At the MACE-MPA-0+D3(BJ) (machine-learned potential) level, TiZrS4 in P-3m1 (+2.4% equibiaxial strain in (0001)) shows a V/N of 21.3 A^3/atom.
According to DFT (PBEsol), Cr4CuCoO8 in F-43m (remark: not the ground state; doubtful) has a net spin moment of 0.57 μB/atom.
In the lab, Rh2LaB2C (I4/mmm) shows a = 3.896, c = 10.247 Å (polycrystal, powder X-ray diffraction). According to DFT (PBE), Rh2LaB2C in I4/mmm has a crystal density of 8.006 g/cc, a mean nearest-neighbor separation of 1.954 Å, a lattice parameter a of 3.896 Å, a unit cell dimension c of 10.34 Å and a mean bond length between the Rh site and its 4 nearest neighbours of 2.227 Å.
According to revPBE, YBaCuFeO5 in P4mm (+3% uniaxial strain along [001], other dimensions held) has a net spin moment of 0.49 μB/atom.
At the MACE-MPA-0 (machine-learned potential) level, GdLiOS in P4/nmm (+0.5% equibiaxial strain in (001)) shows a V/N of 16.5 A^3/atom.
At the GLLB-SC level, Cs2LiBiBr6 in Fm-3m (-0.5% uniaxial strain along [111]) shows a calculated VBM–CBM gap of 4.81 eV.
According to MACE-MPA-0 (machine-learned potential), AuGdSb2 in P4/nmm has a V/N of 24.8 A^3/atom.
At the DFT (PBEsol) level, a sheet of TiZrTe4 (+1.5% in-plane biaxial strain) shows a mean nearest-neighbor separation of 2.790 Å, a geometric thickness (center to center of the outermost atoms) of 3.566 Å, a shortest Te–X distance (X in the first shell) of 2.775 Å and a maximum first-shell bond length around tellurium of 2.867 Å.
According to PBEsol+U, half-Heusler FeNbSb (shear strain of +6.75% between the [001] and [110] directions) (remark: without LO-TO splitting) has a highest phonon wavenumber at q = 0 (without LO–TO splitting) of 283 1/cm.
As measured, unstrained Na2CO3 (C2/m) has a refractive index of 1.535 (powder). According to DFT (PBEsol), natrite (Na2CO3) (ε = +3% along [001], all other strain components zero) has a min. optical phonon freq. at Γ (imag. as negative) of -74.32 1/cm, a mean clamped-ion dielectric constant of 2.356 and a directionally averaged long-wavelength refractive index of 1.535.
At the MACE-MPA-0 (machine-learned potential) level, MoPt2-type Pt2V shows a min. optical phonon freq. at Γ (imag. as negative) of 84.71 1/cm.
According to DFT (r2SCAN), AlGa2InSb4 in Pmm2 (biaxially strained by -2.4% in the (001) plane, cell otherwise fixed) has a calculated lowest direct bandgap of 0.810 eV.
At the DFT (r2SCAN) level, AlMn3C in Pm-3m (external pressure of 10 GPa) (remark: doubtful) shows a V/N of 11.5 A^3/atom.
According to PET-OMat-S (machine-learned potential), GaScN2 in Pmmn has a V/N of 10.7 A^3/atom.
According to PBE+D3(BJ), Zn2SrP2 in P-3m1 has a V/N of 20.0 A^3/atom.
According to DFT (PBE), Al3Ga2InP6 in Pm has a direction-averaged hole mass m_h (harmonic mean) of 0.317 m_0.
According to DFT (PBEsol), Mo3CrN4 in P2/m has a near-Fermi-level density of states (DOS, window half-width ≈ 0.2 eV) of 0.554 states/eV per atom and a highest spin moment of any atom of 0.000 μ_B.
At the DFT (PBEsol) level, SrCaZrCrO6 in Pmmm shows a V/N of 12.3 A^3/atom.
According to DFT (PBE), In6AlGaTe8 in Amm2 has a V/N of 33.0 A^3/atom.
According to DFT (r2SCAN), NiRuGeSi in Pmn2_1 has a formation enthalpy of -0.44 eV per atom.
According to PET-OMat-S (machine-learned potential), AgCu3NiCo3 in P-6m2 has a formation enthalpy of 0.22 eV per atom.
According to PET-OMat-S (machine-learned potential), Mg3CdO4 in Cm has a min. optical phonon freq. at Γ (imag. as negative) of 76.94 1/cm.
According to PET-OMat-S (machine-learned potential), GeSi7C8 in P3m1 (ε_[0001] = -2.25%, uniaxial) has a V/N of 10.5 A^3/atom.
At the DFT (r2SCAN) level, ZnSnO3 in C2/m (+3.6% uniaxial strain along [010]) shows a V/N of 12.4 A^3/atom.